Relaxed structures from a DFT study of Sb on C's site in Si2CN4 (Aea2)

They can include metastable forms and reference structures, such as a clean host or a free molecule. Learned potentials proposed many of the starting structures, and made any amorphous part.

A periodic cell (C11N48SbSi24, charge +1), relaxed in r2SCAN with forces of up to 0.15 eV/Å left:
84
Lattice="10.9346 0 0 5.4673 -6.963 -7.2743 5.4673 6.963 -7.2743" pbc="T T T"
C 16.403 -0.003 -14.357
N 13.812 -1.167 -11.865
C 13.696 0.034 -11.885
C 19.111 -0.035 -11.887
N 19.004 1.166 -11.872
N 19.206 -1.24 -11.846
N 13.591 1.238 -11.846
Si 7.614 -4.154 -9.688
Si 13.113 -4.115 -9.7
Si 10.387 -2.807 -9.708
Si 15.82 -2.759 -9.724
Si 11.49 2.819 -9.706
Si 16.993 2.763 -9.721
Si 8.761 4.124 -9.699
Si 14.27 4.16 -9.683
C 10.94 0.006 -9.453
C 16.406 0.002 -9.46
N 10.599 -1.153 -9.425
N 15.953 -1.112 -9.431
N 16.858 1.116 -9.425
N 11.282 1.164 -9.423
N 11.627 -3.729 -8.942
N 17.105 -3.596 -8.95
N 8.909 -3.31 -8.949
N 14.358 -3.234 -8.936
N 7.517 3.241 -8.931
N 12.966 3.329 -8.947
N 15.713 3.604 -8.943
N 10.247 3.735 -8.941
Si 11.461 -4.139 -7.275
Si 5.913 -3.93 -7.279
Si 8.722 -2.862 -7.287
Si 14.144 -2.762 -7.279
Si 7.73 2.751 -7.28
Si 13.151 2.857 -7.291
Si 15.96 3.914 -7.263
Si 10.411 4.134 -7.271
C 8.298 -0.036 -7.155
C 13.582 0.027 -7.161
N 8.312 1.171 -7.162
N 11.059 -5.766 -7.068
N 16.007 -5.401 -7.092
N 8.299 -1.241 -7.1
N 13.575 -1.18 -7.137
N 13.574 1.232 -7.14
N 10.811 5.76 -7.057
N 5.809 5.407 -7.012
N 7.47 -3.788 -6.531
N 12.985 -3.799 -6.526
N 10.234 -3.186 -6.518
N 15.699 -2.899 -6.505
N 6.176 2.871 -6.504
N 11.639 3.176 -6.52
N 8.887 3.791 -6.524
N 14.401 3.769 -6.524
Si 13.144 -4.175 -4.86
Si 7.663 -4.123 -4.85
Si 10.413 -2.818 -4.851
Si 8.732 4.174 -4.861
Si 4.924 -2.762 -4.802
Si 6.014 2.757 -4.798
Si 11.462 2.814 -4.85
Si 14.211 4.124 -4.849
N 10.875 -1.207 -4.579
C 10.94 -0.002 -4.621
N 11.004 1.204 -4.565
C 5.463 0.004 -4.375
N 5.327 -1.192 -4.341
N 5.597 1.2 -4.299
N 6.136 -3.798 -4.115
N 11.616 -3.825 -4.116
N 3.405 -3.181 -4.098
N 8.869 -3.094 -4.1
N 13.006 3.095 -4.104
N 7.535 3.18 -4.099
N 4.808 3.809 -4.118
N 10.259 3.823 -4.117
N 3.07 -1.136 -2.21
C 2.67 -0.014 -2.174
C 8.286 0.026 -2.171
N 7.875 1.142 -2.205
N 8.855 -1.068 -2.012
N 2.121 1.087 -2.019
Sb 10.92 -0.021 -0.742

A periodic cell (C11N48SbSi24, charge -1), relaxed in r2SCAN with forces of up to 0.23 eV/Å left:
84
Lattice="10.9346 0 0 5.4673 -6.963 -7.2743 5.4673 6.963 -7.2743" pbc="T T T"
C 16.411 -0.01 -14.324
N 19.304 -1.262 -11.857
C 19.131 -0.071 -11.87
C 13.676 0.075 -11.894
N 13.532 1.269 -11.914
N 13.859 -1.115 -11.795
N 18.918 1.115 -11.802
Si 13.146 -4.169 -9.709
Si 7.687 -4.092 -9.68
Si 10.439 -2.84 -9.729
Si 15.864 -2.805 -9.684
Si 11.436 2.818 -9.725
Si 16.933 2.82 -9.679
Si 14.174 4.092 -9.676
Si 8.729 4.161 -9.704
N 10.873 -1.216 -9.558
C 10.94 -0.012 -9.58
N 11.006 1.193 -9.545
N 16.08 -1.155 -9.393
C 16.392 0.008 -9.422
N 16.699 1.172 -9.385
N 8.925 -3.127 -8.951
N 11.641 -3.802 -8.941
N 17.126 -3.694 -8.932
N 14.376 -3.255 -8.934
N 12.952 3.103 -8.948
N 7.492 3.256 -8.931
N 15.677 3.72 -8.929
N 10.232 3.78 -8.939
Si 11.475 -4.165 -7.266
Si 14.17 -2.854 -7.27
Si 8.802 -2.738 -7.278
Si 13.077 2.737 -7.268
Si 7.69 2.859 -7.266
Si 10.398 4.149 -7.266
Si 6 -4.02 -7.218
Si 15.865 4.046 -7.213
N 13.518 -1.305 -7.102
N 8.579 -1.084 -7.071
C 13.459 -0.102 -7.086
C 8.424 0.108 -7.098
N 8.317 1.306 -7.072
N 10.994 -5.768 -7.023
N 13.357 1.094 -7.015
N 10.894 5.749 -7.023
N 5.632 -5.534 -6.707
N 5.308 5.557 -6.701
N 13.011 -3.903 -6.518
N 7.534 -3.578 -6.512
N 10.294 -3.159 -6.512
N 15.715 -2.949 -6.534
N 6.145 2.965 -6.535
N 11.571 3.134 -6.512
N 14.325 3.617 -6.513
N 8.857 3.904 -6.519
Si 7.657 -4.07 -4.88
Si 14.214 4.077 -4.872
Si 13.136 -4.223 -4.831
Si 4.896 -2.775 -4.837
Si 10.421 -2.824 -4.826
Si 6.039 2.769 -4.842
Si 11.444 2.822 -4.822
Si 8.727 4.227 -4.834
N 10.828 -1.199 -4.557
C 10.931 0.003 -4.571
C 5.472 -0.005 -4.475
N 11.033 1.205 -4.517
N 5.117 -1.153 -4.426
N 5.826 1.144 -4.437
N 11.62 -3.82 -4.089
N 6.158 -3.698 -4.099
N 3.404 -3.228 -4.091
N 8.897 -3.155 -4.087
N 7.53 3.226 -4.095
N 12.969 3.16 -4.089
N 4.776 3.681 -4.101
N 10.248 3.834 -4.095
N 2.971 -1.145 -2.211
C 8.095 -0.06 -2.229
C 2.83 0.052 -2.225
N 7.991 1.141 -2.232
N 2.666 1.247 -2.16
N 8.219 -1.259 -2.147
Sb 10.931 0.012 -0.713

A periodic cell (C11N48SbSi24, charge -3), relaxed in r2SCAN with forces of up to 0.49 eV/Å left:
84
Lattice="10.9346 0 0 5.4673 -6.963 -7.2743 5.4673 6.963 -7.2743" pbc="T T T"
C 16.426 -0.047 -14.336
Sb 21.03 0.418 -13.993
C 19.586 0.072 -12.205
N 13.996 -1.178 -11.78
N 19.359 -1.154 -11.813
C 13.74 0.004 -11.763
N 18.946 1.122 -11.749
N 13.56 1.188 -11.638
Si 10.431 -2.848 -9.763
Si 14.147 4.039 -9.768
Si 13.121 -4.195 -9.744
Si 7.693 -4.104 -9.703
Si 15.863 -2.873 -9.698
Si 11.41 2.804 -9.722
Si 16.883 2.787 -9.695
Si 8.68 4.154 -9.7
N 10.955 -1.243 -9.605
C 10.965 -0.036 -9.569
N 11.004 1.167 -9.467
N 16.2 -1.237 -9.432
C 16.393 -0.043 -9.442
N 16.569 1.145 -9.362
N 11.62 -3.833 -8.964
N 14.345 -3.259 -8.963
N 8.921 -3.125 -8.968
N 12.918 3.122 -8.951
N 15.648 3.735 -8.964
N 17.102 -3.797 -8.931
N 7.46 3.205 -8.947
N 10.189 3.753 -8.94
Si 11.47 -4.182 -7.28
Si 14.142 -2.86 -7.292
Si 8.852 -2.651 -7.31
N 8.928 -0.959 -7.281
Si 13.11 2.786 -7.278
Si 7.627 2.869 -7.273
Si 10.384 4.111 -7.271
Si 15.862 4.204 -7.261
Si 6.1 -3.94 -7.195
N 13.581 -1.263 -7.141
C 13.533 -0.058 -7.106
C 8.503 0.158 -7.147
N 11.038 -5.808 -7.049
N 13.467 1.142 -7.019
N 8.138 1.288 -6.96
N 10.879 5.713 -7.036
N 5.507 5.652 -6.82
N 6.093 3.045 -6.568
N 12.979 -3.871 -6.528
N 7.528 -3.268 -6.504
N 10.281 -3.206 -6.531
N 15.668 -3.026 -6.545
N 11.571 3.098 -6.525
N 14.311 3.737 -6.548
N 8.849 3.858 -6.528
N 6.289 -5.339 -6.285
Si 7.409 -4.332 -5.069
Si 5.994 2.797 -4.891
Si 14.207 4.229 -4.886
Si 13.127 -4.278 -4.821
Si 10.322 -2.922 -4.826
Si 4.84 -2.79 -4.833
Si 11.485 2.76 -4.834
Si 8.738 4.161 -4.841
N 10.702 -1.258 -4.568
C 10.935 -0.076 -4.588
C 5.446 -0.001 -4.565
N 11.171 1.113 -4.554
N 5.776 1.153 -4.553
N 5.12 -1.157 -4.503
N 11.578 -3.858 -4.103
N 6.075 -3.719 -4.079
N 8.803 -3.29 -4.148
N 3.327 -3.145 -4.1
N 7.493 3.218 -4.124
N 12.979 3.198 -4.106
N 4.754 3.675 -4.117
N 10.235 3.697 -4.094
N 7.963 1.118 -2.362
C 8.122 -0.08 -2.317
N 8.259 -1.273 -2.234
C 2.768 0.03 -2.178
N 2.658 1.231 -2.196
N 2.912 -1.167 -2.121

A periodic cell (C11N48SbSi24, charge -2, atomic moments summing to 0.5 μB), relaxed in r2SCAN with forces of up to 0.25 eV/Å left:
84
Lattice="10.9346 0 0 5.4673 -6.963 -7.2743 5.4673 6.963 -7.2743" pbc="T T T"
C 16.413 -0.044 -14.345
Sb 10.833 0.141 -13.091
N 19.135 -1.278 -11.806
N 14.054 -1.16 -11.759
C 18.957 -0.083 -11.819
C 13.769 0.023 -11.691
N 18.747 1.102 -11.746
N 13.562 1.199 -11.522
Si 10.429 -2.835 -9.751
Si 14.135 4.038 -9.797
Si 7.701 -4.154 -9.68
Si 13.125 -4.207 -9.743
Si 15.872 -2.891 -9.692
Si 11.421 2.795 -9.742
Si 16.865 2.786 -9.701
Si 8.684 4.121 -9.718
N 10.969 -1.245 -9.554
C 10.98 -0.037 -9.542
N 10.998 1.167 -9.454
N 16.247 -1.261 -9.394
C 16.405 -0.062 -9.442
N 16.58 1.129 -9.421
N 11.605 -3.856 -8.983
N 14.341 -3.249 -8.968
N 8.899 -3.095 -8.987
N 12.919 3.128 -8.963
N 7.453 3.187 -8.961
N 10.192 3.742 -8.957
N 15.62 3.706 -8.987
N 17.104 -3.838 -8.934
N 9 -0.855 -7.357
N 16.284 5.88 -7.36
Si 11.437 -4.188 -7.299
Si 14.16 -2.884 -7.294
Si 8.842 -2.554 -7.332
Si 13.127 2.787 -7.296
Si 7.609 2.906 -7.269
Si 10.397 4.107 -7.289
Si 15.846 4.308 -7.348
Si 6.188 -3.906 -7.199
C 8.472 0.212 -7.158
N 13.668 -1.266 -7.078
C 13.604 -0.058 -7.086
N 10.892 5.715 -7.078
N 11.009 -5.803 -7.01
N 13.532 1.148 -7.038
N 7.978 1.288 -6.919
N 10.27 -3.174 -6.563
N 6.093 3.222 -6.557
N 14.316 3.784 -6.556
N 12.966 -3.892 -6.538
N 15.671 -3.164 -6.549
N 7.496 -3.041 -6.484
N 11.588 3.098 -6.533
N 8.865 3.858 -6.529
N 6.664 -5.302 -6.384
Si 7.511 -4.277 -5.09
Si 10.317 -2.903 -4.858
Si 4.874 -2.827 -4.862
Si 11.455 2.734 -4.85
Si 5.98 2.828 -4.907
Si 14.154 4.091 -4.88
Si 13.07 -4.218 -4.845
Si 8.745 4.176 -4.834
N 10.701 -1.268 -4.566
N 5.096 -1.159 -4.618
C 10.892 -0.082 -4.608
C 5.394 0.01 -4.643
N 11.082 1.111 -4.599
N 5.675 1.184 -4.611
N 8.815 -3.298 -4.178
N 11.564 -3.834 -4.11
N 6.105 -3.746 -4.107
N 3.36 -3.242 -4.115
N 12.974 3.089 -4.105
N 7.488 3.209 -4.126
N 10.245 3.699 -4.093
N 4.744 3.752 -4.135
N 8.235 -1.279 -2.325
C 8.144 -0.081 -2.308
N 8.027 1.126 -2.257
N 2.897 -1.196 -2.225
C 2.79 0.004 -2.204
N 2.728 1.21 -2.154

A periodic cell (C11N48SbSi24, atomic moments summing to 0.7 μB), relaxed in r2SCAN with forces of up to 0.11 eV/Å left:
84
Lattice="10.9346 0 0 5.4673 -6.963 -7.2743 5.4673 6.963 -7.2743" pbc="T T T"
C 16.409 -0.009 -14.314
N 19.306 -1.256 -11.865
C 19.134 -0.064 -11.868
C 13.674 0.066 -11.891
N 13.524 1.26 -11.919
N 13.845 -1.125 -11.798
N 18.94 1.125 -11.801
Si 13.142 -4.168 -9.709
Si 7.69 -4.092 -9.683
Si 10.439 -2.834 -9.722
Si 15.859 -2.798 -9.688
Si 11.436 2.814 -9.72
Si 16.94 2.812 -9.684
Si 14.172 4.091 -9.68
Si 8.734 4.162 -9.705
C 10.94 -0.011 -9.559
N 10.874 -1.215 -9.534
N 11.007 1.193 -9.525
N 16.092 -1.158 -9.375
C 16.392 0.008 -9.406
N 16.691 1.175 -9.366
N 8.92 -3.126 -8.951
N 11.636 -3.809 -8.943
N 17.121 -3.701 -8.936
N 14.374 -3.257 -8.934
N 12.956 3.105 -8.949
N 7.495 3.259 -8.933
N 15.683 3.725 -8.934
N 10.237 3.788 -8.943
Si 11.467 -4.168 -7.266
Si 14.16 -2.862 -7.274
Si 8.805 -2.736 -7.279
Si 13.072 2.734 -7.271
Si 7.701 2.867 -7.272
Si 10.406 4.152 -7.267
Si 6.028 -3.997 -7.235
Si 15.838 4.021 -7.231
N 13.584 -1.293 -7.069
C 13.509 -0.091 -7.063
C 8.366 0.095 -7.073
N 10.989 -5.768 -7.011
N 8.516 -1.098 -7.041
N 13.404 1.107 -6.998
N 8.249 1.293 -7.048
N 10.894 5.749 -7.014
N 5.712 -5.586 -6.744
N 5.217 5.61 -6.739
N 13.004 -3.901 -6.518
N 7.542 -3.61 -6.515
N 10.295 -3.15 -6.512
N 15.7 -3.043 -6.528
N 6.162 3.06 -6.529
N 11.573 3.128 -6.511
N 14.318 3.64 -6.515
N 8.867 3.899 -6.52
Si 7.662 -4.079 -4.867
Si 14.209 4.084 -4.86
Si 13.131 -4.218 -4.83
Si 4.896 -2.789 -4.834
Si 10.421 -2.818 -4.826
Si 6.042 2.786 -4.838
Si 11.445 2.817 -4.822
Si 8.736 4.221 -4.833
C 10.931 0.003 -4.563
N 5.127 -1.155 -4.496
N 10.83 -1.199 -4.539
C 5.474 -0.003 -4.539
N 5.822 1.149 -4.506
N 11.029 1.205 -4.504
N 11.615 -3.822 -4.091
N 6.158 -3.709 -4.099
N 3.402 -3.224 -4.092
N 8.894 -3.152 -4.088
N 7.535 3.223 -4.094
N 12.974 3.154 -4.091
N 4.778 3.695 -4.1
N 10.255 3.834 -4.096
N 2.954 -1.146 -2.206
C 8.105 -0.059 -2.217
C 2.823 0.053 -2.212
N 8.009 1.143 -2.224
N 8.257 -1.254 -2.114
N 2.633 1.244 -2.121
Sb 10.927 0.01 -0.84

A periodic cell (C11N48SbSi24, charge +1), relaxed in r2SCAN with forces of up to 0.12 eV/Å left:
84
Lattice="10.9346 0 0 5.4673 -6.963 -7.2743 5.4673 6.963 -7.2743" pbc="T T T"
Sb 11.665 0.115 -14.412
C 16.448 -0.011 -14.34
N 13.332 1.159 -12.243
C 13.669 0.02 -11.965
C 19.121 -0.082 -11.877
N 19.194 -1.288 -11.838
N 13.924 -1.135 -11.759
N 19.031 1.122 -11.846
Si 13.165 -4.177 -9.719
Si 7.652 -4.107 -9.671
Si 10.445 -2.837 -9.731
Si 15.838 -2.743 -9.729
Si 11.456 2.821 -9.736
Si 16.989 2.797 -9.702
Si 14.215 4.091 -9.704
Si 8.765 4.168 -9.731
N 10.787 -1.202 -9.508
N 15.975 -1.085 -9.472
C 10.944 -0.008 -9.539
N 11.105 1.187 -9.523
C 16.414 0.034 -9.44
N 16.843 1.158 -9.345
N 11.657 -3.797 -8.964
N 17.14 -3.537 -8.953
N 8.945 -3.22 -8.965
N 12.963 3.163 -8.963
N 10.253 3.786 -8.955
N 14.379 -3.231 -8.949
N 7.519 3.306 -8.941
N 15.709 3.67 -8.95
Si 11.488 -4.167 -7.29
Si 5.975 -3.78 -7.275
Si 14.123 -2.788 -7.302
Si 8.816 -2.749 -7.31
Si 13.091 2.759 -7.295
Si 7.731 2.861 -7.292
Si 15.853 3.971 -7.267
Si 10.434 4.154 -7.279
N 13.432 -1.259 -7.153
N 8.513 -1.102 -7.153
C 13.478 -0.054 -7.132
C 8.391 0.094 -7.14
N 13.502 1.147 -7.058
N 8.294 1.295 -7.077
N 11.025 -5.771 -7.034
N 10.921 5.747 -7.038
N 5.24 -5.255 -6.915
N 16.037 5.598 -6.83
N 13.02 -3.875 -6.536
N 7.515 -3.579 -6.543
N 10.293 -3.171 -6.529
N 15.69 -2.807 -6.535
N 6.191 3.071 -6.541
N 11.592 3.117 -6.524
N 14.338 3.665 -6.518
N 8.879 3.917 -6.537
Si 13.168 -4.224 -4.861
Si 7.643 -4.092 -4.916
Si 10.434 -2.87 -4.843
Si 4.912 -2.734 -4.819
Si 6.049 2.811 -4.847
Si 11.461 2.763 -4.841
Si 14.195 4.077 -4.849
Si 8.772 4.183 -4.843
C 10.908 -0.047 -4.572
N 11.026 1.155 -4.552
N 10.784 -1.246 -4.516
C 5.489 0.017 -4.49
N 5.727 1.192 -4.548
N 5.251 -1.156 -4.351
N 11.647 -3.858 -4.113
N 6.15 -3.742 -4.135
N 8.912 -3.273 -4.101
N 3.419 -3.205 -4.114
N 13.003 3.065 -4.096
N 7.549 3.222 -4.112
N 4.798 3.754 -4.127
N 10.282 3.8 -4.115
N 3.035 -1.104 -2.312
N 8.005 1.138 -2.264
N 8.463 -1.228 -2.175
C 2.712 0.043 -2.212
C 8.232 -0.045 -2.241
N 2.294 1.172 -1.962

A periodic cell (C11N48SbSi24, atomic moments summing to 0.7 μB), relaxed in r2SCAN with forces of up to 0.13 eV/Å left:
84
Lattice="10.9346 0 0 5.4673 -6.963 -7.2743 5.4673 6.963 -7.2743" pbc="T T T"
C 16.401 0.002 -14.321
N 19.267 -1.223 -11.927
C 13.642 0.031 -11.904
C 19.146 -0.024 -11.896
N 13.507 1.228 -11.947
N 13.793 -1.162 -11.799
N 19.007 1.171 -11.799
Si 13.125 -4.167 -9.705
Si 7.655 -4.079 -9.683
Si 10.421 -2.817 -9.72
Si 15.826 -2.775 -9.708
Si 11.441 2.823 -9.72
Si 16.968 2.793 -9.703
Si 14.201 4.088 -9.685
Si 8.739 4.179 -9.704
N 10.783 -1.192 -9.474
C 10.931 0.003 -9.508
N 11.077 1.198 -9.477
N 15.989 -1.122 -9.43
C 16.396 0.01 -9.449
N 16.801 1.144 -9.404
N 8.914 -3.165 -8.952
N 12.948 3.167 -8.951
N 11.627 -3.782 -8.945
N 17.108 -3.622 -8.941
N 14.36 -3.254 -8.936
N 7.501 3.274 -8.935
N 15.688 3.649 -8.941
N 10.236 3.788 -8.945
Si 11.47 -4.149 -7.268
Si 8.773 -2.768 -7.279
Si 14.15 -2.807 -7.281
Si 7.707 2.822 -7.281
Si 13.09 2.776 -7.277
Si 10.395 4.154 -7.269
Si 5.966 -3.924 -7.249
Si 15.891 3.951 -7.247
N 13.501 -1.257 -7.143
C 13.483 -0.053 -7.118
C 8.373 0.062 -7.121
N 8.341 1.266 -7.144
N 11.027 -5.759 -7.016
N 8.434 -1.137 -7.044
N 13.433 1.147 -7.038
N 10.839 5.764 -7.022
N 5.428 -5.461 -6.852
N 5.474 5.492 -6.841
N 13.005 -3.858 -6.522
N 7.511 -3.652 -6.523
N 10.274 -3.154 -6.517
N 15.704 -2.888 -6.526
N 6.156 2.917 -6.527
N 11.587 3.157 -6.516
N 14.346 3.667 -6.521
N 8.859 3.866 -6.524
Si 7.652 -4.105 -4.876
Si 14.204 4.114 -4.873
Si 13.149 -4.182 -4.842
Si 4.914 -2.753 -4.823
Si 10.412 -2.823 -4.835
Si 6.012 2.771 -4.825
Si 11.447 2.825 -4.833
Si 8.713 4.191 -4.844
C 10.927 0.002 -4.577
N 10.809 -1.199 -4.539
N 11.043 1.204 -4.528
N 5.301 -1.183 -4.358
C 5.462 0.007 -4.414
N 5.623 1.198 -4.367
N 6.136 -3.764 -4.12
N 11.622 -3.817 -4.105
N 3.402 -3.167 -4.101
N 8.885 -3.169 -4.096
N 7.524 3.178 -4.101
N 12.977 3.167 -4.096
N 4.79 3.779 -4.12
N 10.239 3.825 -4.107
N 3.012 -1.115 -2.22
C 8.151 -0.051 -2.21
C 2.771 0.063 -2.204
N 7.929 1.131 -2.219
N 8.455 -1.22 -2.1
N 2.441 1.225 -2.085
Sb 10.929 0.012 -0.739

A periodic cell (C11N48SbSi24, atomic moments summing to 0.7 μB), relaxed in r2SCAN with forces of up to 0.29 eV/Å left:
84
Lattice="10.9346 0 0 5.4673 -6.963 -7.2743 5.4673 6.963 -7.2743" pbc="T T T"
C 16.41 -0.002 -14.314
Sb 20.789 0.107 -14.314
N 13.502 1.267 -11.964
C 13.663 0.075 -11.911
N 19.25 -1.228 -11.835
N 13.846 -1.111 -11.787
C 19.065 -0.035 -11.783
N 18.928 1.163 -11.73
Si 13.122 -4.153 -9.729
Si 7.656 -4.098 -9.669
Si 10.423 -2.818 -9.719
Si 15.822 -2.773 -9.694
Si 11.426 2.837 -9.716
Si 16.942 2.807 -9.685
Si 14.184 4.092 -9.69
Si 8.712 4.195 -9.692
N 10.841 -1.198 -9.493
C 10.935 0.004 -9.53
N 11.029 1.206 -9.515
N 15.996 -1.128 -9.377
C 16.378 0.014 -9.423
N 16.764 1.153 -9.404
N 8.909 -3.137 -8.956
N 11.622 -3.803 -8.947
N 17.101 -3.634 -8.936
N 14.344 -3.247 -8.933
N 12.938 3.157 -8.947
N 7.487 3.264 -8.932
N 15.662 3.665 -8.938
N 10.222 3.803 -8.942
Si 11.46 -4.157 -7.266
Si 14.134 -2.819 -7.278
Si 8.802 -2.72 -7.288
Si 13.094 2.787 -7.269
Si 7.688 2.871 -7.269
Si 15.886 4.042 -7.26
Si 10.395 4.159 -7.266
Si 6.025 -3.915 -7.249
N 13.546 -1.251 -7.078
N 8.514 -1.083 -7.074
C 13.522 -0.044 -7.08
C 8.385 0.112 -7.097
N 8.289 1.311 -7.063
N 11.014 -5.762 -7.001
N 13.475 1.158 -7.025
N 5.568 5.575 -7.021
N 10.887 5.757 -7.016
N 5.729 -5.497 -6.75
N 12.998 -3.878 -6.511
N 7.533 -3.571 -6.518
N 10.287 -3.138 -6.518
N 15.678 -3.003 -6.526
N 6.136 2.993 -6.531
N 11.58 3.145 -6.512
N 14.329 3.732 -6.52
N 8.857 3.905 -6.521
Si 7.648 -4.067 -4.879
Si 13.117 -4.174 -4.817
Si 4.889 -2.766 -4.825
Si 10.406 -2.807 -4.83
Si 6.01 2.8 -4.841
Si 11.431 2.825 -4.825
Si 14.184 4.1 -4.849
Si 8.717 4.234 -4.843
C 10.915 0.012 -4.56
N 5.2 -1.151 -4.494
N 10.803 -1.189 -4.536
C 5.447 0.025 -4.496
N 11.021 1.213 -4.513
N 5.696 1.2 -4.415
N 11.601 -3.804 -4.091
N 6.139 -3.717 -4.106
N 3.388 -3.182 -4.088
N 8.882 -3.153 -4.097
N 7.507 3.242 -4.108
N 12.964 3.152 -4.086
N 4.772 3.768 -4.115
N 10.235 3.841 -4.098
C 8.147 -0.043 -2.302
N 7.993 1.152 -2.324
N 2.946 -1.121 -2.213
C 2.706 0.056 -2.152
N 8.357 -1.225 -2.148
N 2.475 1.238 -2.045

A periodic cell (C11N48SbSi24, charge -3), relaxed in r2SCAN with forces of up to 0.31 eV/Å left:
84
Lattice="10.9346 0 0 5.4673 -6.963 -7.2743 5.4673 6.963 -7.2743" pbc="T T T"
C 16.372 0.042 -14.308
Sb 20.433 0.22 -14.19
C 19.18 0.077 -12.007
N 13.788 -1.179 -11.856
C 13.667 0.022 -11.87
N 13.562 1.222 -11.8
N 19.193 -1.142 -11.694
N 18.757 1.196 -11.578
Si 7.736 -4.025 -9.782
Si 13.196 -4.27 -9.676
Si 10.469 -2.807 -9.722
Si 15.919 -2.797 -9.678
Si 11.451 2.831 -9.732
Si 16.946 2.873 -9.69
Si 8.752 4.21 -9.721
N 10.896 1.237 -9.568
Si 14.162 4.188 -9.64
C 10.889 0.03 -9.534
N 10.878 -1.173 -9.436
N 16.172 -1.134 -9.404
C 16.385 0.052 -9.432
N 16.559 1.247 -9.382
N 17.179 -3.713 -8.962
N 12.977 3.063 -8.973
N 7.536 3.248 -8.954
N 10.268 3.844 -8.959
N 11.679 -3.765 -8.937
N 14.409 -3.225 -8.948
N 8.961 -3.132 -8.944
N 15.721 3.804 -8.926
Si 6.051 -4.3 -7.301
Si 11.486 -4.118 -7.269
Si 14.256 -2.915 -7.267
Si 8.765 -2.801 -7.275
N 12.895 0.879 -7.282
Si 13.038 2.585 -7.308
Si 7.715 2.853 -7.289
Si 10.424 4.178 -7.276
Si 15.738 3.902 -7.207
N 5.801 -5.904 -7.108
C 13.405 -0.203 -7.128
C 8.28 0.032 -7.085
N 8.209 1.236 -7.11
N 10.98 -5.717 -7.007
N 8.357 -1.17 -7.008
N 10.802 5.804 -6.993
N 13.878 -1.296 -6.929
N 13.017 -3.868 -6.504
N 7.571 -3.784 -6.533
N 15.771 -3.229 -6.544
N 10.299 -3.099 -6.512
N 6.212 3.108 -6.532
N 14.374 3.129 -6.473
N 11.609 3.191 -6.535
N 8.906 3.84 -6.521
N 15.443 5.317 -6.373
Si 14.394 4.348 -5.085
Si 7.705 -4.117 -4.855
Si 4.959 -2.83 -4.89
Si 13.135 -4.181 -4.794
Si 10.4 -2.734 -4.823
Si 6.056 2.812 -4.836
Si 11.559 2.931 -4.828
Si 8.753 4.162 -4.828
N 5.309 -1.199 -4.641
N 10.724 -1.086 -4.599
C 5.506 -0.01 -4.637
C 10.946 0.103 -4.588
N 5.684 1.178 -4.593
N 11.172 1.286 -4.533
N 13.062 3.325 -4.151
N 6.182 -3.76 -4.117
N 11.635 -3.67 -4.076
N 3.447 -3.166 -4.111
N 8.903 -3.143 -4.076
N 7.581 3.145 -4.088
N 4.849 3.781 -4.097
N 10.29 3.866 -4.099
C 2.795 0.086 -2.276
N 2.686 1.282 -2.309
N 2.922 -1.12 -2.208
N 7.959 1.085 -2.207
N 8.204 -1.229 -2.119
C 8.424 -0.02 -1.729

A periodic cell (C11N48SbSi24, charge -3), relaxed in r2SCAN with forces of up to 0.13 eV/Å left:
84
Lattice="10.9346 0 0 5.4673 -6.963 -7.2743 5.4673 6.963 -7.2743" pbc="T T T"
C 16.424 0.007 -14.334
Sb 11.003 0.126 -12.872
C 13.19 -0.085 -12.167
N 13.875 -1.148 -11.865
N 13.597 1.139 -11.903
C 19.015 -0.019 -11.703
N 18.69 1.153 -11.714
N 19.23 -1.199 -11.582
Si 7.776 -4.056 -9.805
Si 13.223 -4.181 -9.712
Si 10.497 -2.831 -9.718
Si 15.956 -2.795 -9.712
Si 11.49 2.807 -9.732
Si 16.962 2.886 -9.682
Si 14.209 4.096 -9.683
Si 8.789 4.181 -9.735
C 10.947 0.008 -9.484
N 10.912 -1.197 -9.442
N 16.232 -1.136 -9.398
C 16.397 0.058 -9.447
N 10.966 1.217 -9.446
N 16.562 1.258 -9.404
N 17.215 -3.727 -9.007
N 8.993 -3.155 -8.954
N 14.45 -3.24 -8.957
N 13.015 3.064 -8.963
N 7.566 3.228 -8.966
N 10.304 3.827 -8.974
N 11.718 -3.782 -8.941
N 15.754 3.863 -8.921
Si 6.117 -4.337 -7.356
N 5.874 -5.956 -7.346
Si 11.508 -4.146 -7.272
Si 14.302 -2.963 -7.268
Si 8.787 -2.815 -7.284
Si 13.087 2.592 -7.3
Si 7.752 2.853 -7.294
Si 10.456 4.148 -7.286
N 13.068 0.89 -7.228
Si 15.802 4.002 -7.185
N 11.019 -5.751 -7.055
C 13.519 -0.22 -7.106
C 8.33 0.033 -7.104
N 8.213 1.233 -7.105
N 8.458 -1.163 -7.05
N 10.908 5.766 -7.031
N 13.933 -1.34 -6.933
N 15.805 -3.311 -6.551
N 11.632 3.141 -6.551
N 13.04 -3.897 -6.516
N 7.583 -3.743 -6.535
N 10.326 -3.127 -6.524
N 6.242 3.116 -6.541
N 14.403 3.245 -6.505
N 8.944 3.832 -6.544
N 15.516 5.36 -6.244
Si 14.448 4.318 -5.064
Si 7.742 -4.239 -4.88
Si 5.003 -2.89 -4.906
Si 13.143 -4.177 -4.817
Si 10.414 -2.759 -4.839
Si 6.105 2.782 -4.848
Si 11.574 2.905 -4.84
Si 8.767 4.247 -4.849
N 5.304 -1.231 -4.688
C 5.543 -0.05 -4.673
N 10.692 -1.104 -4.601
C 10.956 0.077 -4.593
N 5.783 1.129 -4.605
N 11.209 1.253 -4.536
N 13.095 3.292 -4.179
N 6.229 -3.763 -4.1
N 11.665 -3.664 -4.073
N 3.485 -3.239 -4.12
N 8.928 -3.191 -4.09
N 7.631 3.113 -4.112
N 4.88 3.712 -4.079
N 10.316 3.844 -4.119
N 2.758 1.257 -2.365
N 2.949 -1.149 -2.255
C 2.837 0.059 -2.318
N 8.237 -1.264 -2.158
C 8.173 -0.059 -2.169
N 8.057 1.14 -2.137
